DFT results

| Crystal | Space group | System | Functional | Remark | Volume [Å³/atom] | lab value |
|---|---|---|---|---|---|---|
| Al₃RhRu₄Ti₂ | P4mm, no. 99 | - | r²SCAN+rVV10 | - | 13.7 | - |
| Hf3SiO8 | P-43m | - | PET-OMAD-S (machine-learned potential) | - | 10.3 | - |
| Zr₂CaSrO₆ | Imm2, no. 44 | - | MACE-MPA-0 (machine-learned potential) | - | 14.0 | - |
| Sc₂Hg₂Cu₂TeS₅ | P1, no. 1 | - | r2SCAN | - | 23.9 | - |
| Mg2ScSn | P4/mmm | - | PET-OMAD-S (machine-learned potential) | - | 21.1 | - |
| SrIrSn | P4/nmm | - | r²SCAN+SOC | - | 25.6 | - |
| OsSc₂Ca₃ | P4/mmm, no. 123 | - | PBEsol | - | 27.4 | - |
| Mo₂ZrC | P6₃/mmc, no. 194 | - | r²SCAN+SOC | - | 15.0 | - |
| Rh₂Zr₂ZnMg | Imma, no. 74 | - | HSEsol | - | 16.6 | - |
| MnGaAl | P42/mmc | - | HSE06 | doubtful | 17.9 | - |
| Ta₂YGe₂ | I4/mmm, no. 139 | - | LDA | - | 18.7 | - |
| W4S5Se3 | P3m1 | at 0.5 GPa | rVV10 | - | 19.4 | - |
| AlIr₂DyCa | C2, no. 5 | - | r2SCAN | - | 20.1 | - |
| Zn3Al | C2/m | - | r²SCAN+D4 | - | 14.7 | - |
| NbO-type tungsten mononitride | - | +2% biaxial strain in the (001) plane | OFR2 | - | 11.9 | unstrained WN (P-6m2): volume 10.23 Å³/atom (diffraction) |
| In₂Ni | Fm3̄m, no. 225 | - | PBEsol | - | 19.2 | - |
| eta-Sn₄Au | Ccce, no. 68 | - | WC | - | 25.5 | Sn4Au (Aea2): volume 24.84 Å³/atom (diffraction) |
| W₂NbHfC₄ | Pmm2, no. 25 | - | PBEsol | - | 10.8 | - |
| Sr₃AsSb | Pmmn, no. 59 | - | SCAN+rVV10 | - | 35.2 | - |
| Al₂CuNiRu | I4mm, no. 107 | +1.2% uniaxial strain along [110] | PBEsol | - | 12.4 | - |
| InGa2P3 | I-4m2 | at 2 GPa | PBEsol | - | 21.2 | - |
| MgZn3CdTe5 | P1 | - | PBEsol | - | 30.1 | - |
| AlIn₃As₄ | R3m, no. 160 | +0.8% uniaxial strain along [11-20] | r2SCAN | - | 27.1 | - |
| tungsten dinitride | Fd3̄m, no. 227 | +3.6% biaxial strain in the (001) plane | r2SCAN | - | 26.3 | unstrained WN2 (R-3m): volume 13.18 Å³/atom (diffraction) |